First-principles data

Task: estimate the r2SCAN+rVV10 result for InGdBa₂Se₅ (Cmc2₁) (T = 300 K).
Answer: lattice thermal conductivity along the a axis 3.0 W m⁻¹ K⁻¹, lattice thermal conductivity κ_l in the b direction 0.95 W m⁻¹ K⁻¹ and LTC along the c-axis 1.3 W m⁻¹ K⁻¹

Q: What does r2SCAN+U give for Y3FeO6 (Cmc21) (at 600 K)?
A: The κ_L is 2.9 W m⁻¹ K⁻¹, the lattice thermal conductivity without isotope scattering is 2.9 W m⁻¹ K⁻¹, the lattice thermal conductivity at a grain size of 100 nm is 2.4 W m⁻¹ K⁻¹, the lattice thermal diffusivity (D_lat) is 0.99 mm²/s, the constant-volume heat capacity is 2.92 MJ/(m³ K) and the heat-capacity-weighted anharmonic phonon linewidth as a percentage of frequency is 4.1.

Task: estimate the r2SCAN+rVV10 result for PbO (Pnma) (at 300 K).
Answer: lattice thermal conductivity along the a axis 0.91 W m⁻¹ K⁻¹, lattice thermal conductivity κ_l in the b direction 6.0 W m⁻¹ K⁻¹ and LTC along the c-axis 4.2 W m⁻¹ K⁻¹
In the lab, PbO (phase not stated) shows a thermal conductivity of 2.8 W/(m K) (298 K) and a thermal conductivity of 2.77 W/(m K) (ceramic, 310.9 K, bulk density 7.98 g/cm3).

Task: estimate the r2SCAN+rVV10 result for Ga₂BaTe₄ (Cccm) (T = 600 K).
Answer: κ_L 0.90 W m⁻¹ K⁻¹, lattice thermal conductivity without isotope scattering 0.90 W m⁻¹ K⁻¹, lattice thermal conductivity at a grain size of 100 nm 0.73 W m⁻¹ K⁻¹, lattice thermal diffusivity (D_lat) 0.76 mm²/s, constant-volume heat capacity 1.18 MJ/(m³ K) and heat-capacity-weighted anharmonic phonon linewidth as a percentage of frequency 3.3

Q: What does DFT (r2SCAN) give for MoCa₂O₅ (C2) (T = 300 K)?
A: The κ_L is 5.0 W m⁻¹ K⁻¹, the lattice thermal conductivity without isotope scattering is 5.0 W m⁻¹ K⁻¹, the lattice thermal conductivity at a grain size of 100 nm is 3.5 W m⁻¹ K⁻¹, the lattice thermal diffusivity (D_lat) is 2.3 mm²/s, the constant-volume heat capacity is 2.12 MJ/(m³ K) and the heat-capacity-weighted anharmonic phonon linewidth as a percentage of frequency is 2.4.

Task: estimate the DFT (r2SCAN) result for SnMg₂GeN₄ (Pmn2₁) (T = 300 K).
Answer: lattice thermal conductivity along the a axis 59 W m⁻¹ K⁻¹, lattice thermal conductivity κ_l in the b direction 42 W m⁻¹ K⁻¹ and LTC along the c-axis 55 W m⁻¹ K⁻¹

Q: What does DFT (r2SCAN) give for Al₂Cs₂Sb₂O₇ (P3̄m1) (T = 600 K)?
A: The κ_L is 1.4 W m⁻¹ K⁻¹, the lattice thermal conductivity without isotope scattering is 1.4 W m⁻¹ K⁻¹, the lattice thermal conductivity at a grain size of 100 nm is 1.2 W m⁻¹ K⁻¹, the lattice thermal diffusivity (D_lat) is 0.72 mm²/s, the constant-volume heat capacity is 1.95 MJ/(m³ K) and the heat-capacity-weighted anharmonic phonon linewidth as a percentage of frequency is 5.7.

Q: What does DFT (r2SCAN) give for alpha-P₃N₅ (C2/c) (T = 300 K)?
A: The κ_L is 9.9 W m⁻¹ K⁻¹, the lattice thermal conductivity without isotope scattering is 9.9 W m⁻¹ K⁻¹, the lattice thermal conductivity at a grain size of 100 nm is 7.6 W m⁻¹ K⁻¹, the lattice thermal diffusivity (D_lat) is 5.4 mm²/s, the constant-volume heat capacity is 1.82 MJ/(m³ K) and the heat-capacity-weighted anharmonic phonon linewidth as a percentage of frequency is 1.5.

Q: What does r2SCAN+rVV10 give for CuErBaSe₃ (Cmcm) (T = 600 K)?
A: The κ_L is 1.2 W m⁻¹ K⁻¹, the lattice thermal conductivity without isotope scattering is 1.2 W m⁻¹ K⁻¹, the lattice thermal conductivity at a grain size of 100 nm is 0.97 W m⁻¹ K⁻¹, the lattice thermal diffusivity (D_lat) is 0.71 mm²/s, the constant-volume heat capacity is 1.64 MJ/(m³ K) and the heat-capacity-weighted anharmonic phonon linewidth as a percentage of frequency is 5.2.

Task: estimate the r2SCAN+rVV10 result for Rb3FeS3 (Cmce) (at 300 K).
Answer: lattice thermal conductivity along the a axis 0.57 W m⁻¹ K⁻¹, lattice thermal conductivity κ_l in the b direction 0.54 W m⁻¹ K⁻¹ and LTC along the c-axis 0.69 W m⁻¹ K⁻¹

Task: estimate the r2SCAN+rVV10 result for CrCuP₂S₆ (P2₁/c) (T = 600 K).
Answer: κ_L 2.2 W m⁻¹ K⁻¹, lattice thermal conductivity without isotope scattering 2.2 W m⁻¹ K⁻¹, lattice thermal conductivity at a grain size of 100 nm 1.7 W m⁻¹ K⁻¹, lattice thermal diffusivity (D_lat) 1.1 mm²/s, constant-volume heat capacity 2.01 MJ/(m³ K) and heat-capacity-weighted anharmonic phonon linewidth as a percentage of frequency 3.2

Q: What does DFT (r2SCAN) give for Mg₃P₂ (P4₂/nmc) (T = 300 K)?
A: The κ_L is 4.9 W m⁻¹ K⁻¹, the lattice thermal conductivity without isotope scattering is 5.0 W m⁻¹ K⁻¹, the lattice thermal conductivity at a grain size of 100 nm is 3.1 W m⁻¹ K⁻¹, the lattice thermal diffusivity (D_lat) is 2.9 mm²/s, the constant-volume heat capacity is 1.68 MJ/(m³ K) and the heat-capacity-weighted anharmonic phonon linewidth as a percentage of frequency is 1.6.

Q: What does DFT (r2SCAN) give for zircon-type YbPO₄ (T = 300 K)?
A: The lattice thermal conductivity along the a axis is 11 W m⁻¹ K⁻¹, the lattice thermal conductivity κ_l in the b direction is 11 W m⁻¹ K⁻¹ and the LTC along the c-axis is 15 W m⁻¹ K⁻¹.
Measurements on it find a thermal conductivity of 11.71 W/(m K) (polycrystal, 98% dense, 293 K, from thermal diffusivity and specific heat).

Q: What does DFT (r2SCAN) give for NaNbSeS (P63mc) (at 600 K)?
A: The lattice thermal conductivity along the a axis is 6.5 W m⁻¹ K⁻¹, the lattice thermal conductivity κ_l in the b direction is 6.5 W m⁻¹ K⁻¹ and the LTC along the c-axis is 1.5 W m⁻¹ K⁻¹.

Task: estimate the DFT (r2SCAN) result for Nb₃AgO₈ (Ibam) (T = 300 K).
Answer: lattice thermal conductivity along the a axis 2.4 W m⁻¹ K⁻¹, lattice thermal conductivity κ_l in the b direction 2.1 W m⁻¹ K⁻¹ and LTC along the c-axis 1.9 W m⁻¹ K⁻¹

Task: estimate the DFT (r2SCAN) result for PtMnSrO₆ (P312) (T = 600 K).
Answer: lattice thermal conductivity along the a axis 3.7 W m⁻¹ K⁻¹, lattice thermal conductivity κ_l in the b direction 3.7 W m⁻¹ K⁻¹ and LTC along the c-axis 1.7 W m⁻¹ K⁻¹